[PET-MAD-S 1.6 (machine-learned potential)] half-Heusler ZnLiP: formation energy per atom = -0.7 eV per atom
[PET-OMAD-S (machine-learned potential)] cubic Pt7Li intermetallic (Fm-3m, cubic): formation energy per atom = -0.2 eV per atom
[DFT-PBEsol] trigonal tantalum niobium carbide TaNb2C3 (P-3m1, trigonal): formation energy per atom = -0.7 eV per atom
[PET-OMAD-S (machine-learned potential)] tetragonal RuIr intermetallic (P4/mmm, tetragonal): formation energy per atom = 0.0 eV per atom
[LAK] cubic RuOs3Al4 intermetallic (Im-3m, cubic): formation energy per atom = -0.6 eV per atom
[DFT-PBE] AlTi2C MAX phase (P63/mmc, hexagonal): formation energy per atom = -0.7 eV per atom
[DFT-PBE] orthorhombic TaW2Nb intermetallic (Pmmm, orthorhombic): formation energy per atom = -0.1 eV per atom
[DFT-PBEsol] trigonal Al3P2As (P3m1, trigonal): formation energy per atom = -0.5 eV per atom
[r²SCAN+D4] rocksalt CdS (Fm-3m, cubic): formation energy per atom = -0.8 eV per atom; vs measured: CdS (P63mc): formation enthalpy = -34.6 kcal/mol, or -0.75 eV/atom (291 K)
[DFT-PBE] tetragonal hafnium zirconium aluminum nitride HfZrAlN3 (I4mm, tetragonal) (remark: doubtful: it includes the strain energy of another functional's geometry): formation energy per atom = -1.6 eV per atom
[rev-vdW-DF2] trigonal calcium zinc antimonide CaZn2Sb2 (P-3m1, trigonal) (remark: doubtful: it includes the strain energy of another functional's geometry): formation energy per atom = -0.4 eV per atom
[DFT (LDA)] orthorhombic niobium molybdenum silicide NbMoSi4 (Cmmm, orthorhombic): formation energy per atom = -0.5 eV per atom
[DFT-PBEsol] tetragonal PtHg2 intermetallic (P4/mmm, tetragonal): formation energy per atom = -0.1 eV per atom; vs measured: formation enthalpy = -5.5 kcal/mol
[PET-OMAD-S (machine-learned potential)] tetragonal Ga2MgGeN4 (I-4, tetragonal): formation energy per atom = -0.6 eV per atom
[DFT-PBE] trigonal hafnium molybdenum silicide HfMoSi (P3m1, trigonal): formation energy per atom = -0.1 eV per atom
[LAK] K4ClF3 (Pm-3m) (remark: doubtful: it includes the strain energy of another functional's geometry): formation energy per atom = -2.7 eV per atom
[DFT-PBEsol] tetragonal strontium molybdenum sulfide SrMoS4 (I41/a, tetragonal): formation energy per atom = -0.9 eV per atom
[SevenNet-l3i5 (machine-learned potential)] hexagonal niobium nitride NbN (P63mc, hexagonal): formation energy per atom = -0.7 eV per atom; vs measured: NbN (phase not stated): formation enthalpy = -56.2 kcal/mol, or -1.22 eV/atom (298 K)
[PW91] hexagonal cadmium copper phosphide CdCuP (P63/mmc, hexagonal) (remark: doubtful: it includes the strain energy of another functional's geometry): formation energy per atom = 0.1 eV per atom
[optB88-vdW] trigonal TaWMo intermetallic (P3m1, trigonal): formation energy per atom = -0.1 eV per atom
[DFT (LDA)] trigonal Ca3CdHg2 intermetallic (P-3m1, trigonal): formation energy per atom = -0.6 eV per atom
[PW91] cubic AuSn2 intermetallic (Fm-3m, cubic): formation energy per atom = -0.1 eV per atom; vs measured: AuSn2 (Pbca): formation enthalpy = -42.61 kJ/mol, or -0.1472 eV/atom (solution calorimetry)
[PET-OMAD-S (machine-learned potential)] indium antimonide InSb: formation energy per atom = -0.1 eV per atom; vs measured: formation enthalpy = -30.5 kJ/mol
[DFT-PBEsol] trigonal indium aluminum phosphide In2AlP3 (P-3m1, trigonal): formation energy per atom = -0.1 eV per atom
[rSCAN] YAlN2 (P3m1) (remark: doubtful: it includes the strain energy of another functional's geometry): formation energy per atom = -1.4 eV per atom
[DFT-PBEsol] tetragonal TiMo2Pt intermetallic (P42/mmc, tetragonal): formation energy per atom = -0.3 eV per atom
[PET-OMAD-S (machine-learned potential)] rhombohedral GaBP2 (R3m, rhombohedral): formation energy per atom = -0.2 eV per atom
[MACE-MPA-0 (machine-learned potential)] TiSiC2 (P3m1): formation energy per atom = -0.1 eV per atom
[DFT-PBEsol] PdRuGe (F-43m): formation energy per atom = -0.1 eV per atom
[PBE+D3(BJ)] smithsonite (ZnCO3) (R-3c, rhombohedral) (remark: doubtful: it includes the strain energy of another functional's geometry): formation energy per atom = -1.5 eV per atom; vs measured: formation enthalpy = -194.2 kcal/mol (298 K)
[MACE-MPA-0 (machine-learned potential)] K2MgC2O6 (R-3m): formation energy per atom = -2.1 eV per atom
[PET-OMAD-S (machine-learned potential)] TiCuIrAl (F-43m): formation energy per atom = -0.7 eV per atom